Calculated properties

With revPBE+D3, we obtain for montebrasite (LiAl(PO4)(OH)) an atomic volume of 8.9 Å^3/atom. Measurements on LiAl(PO4)(OH) (P-1) find a volume of 8.90 Å³/atom (diffraction).
Calculations on RhAs3 in Im-3 with MS2 yield an atomic volume of 18.8 Å^3/atom. Measurements on RhAs3 (Im-3) find a volume of 18.86 Å³/atom (diffraction).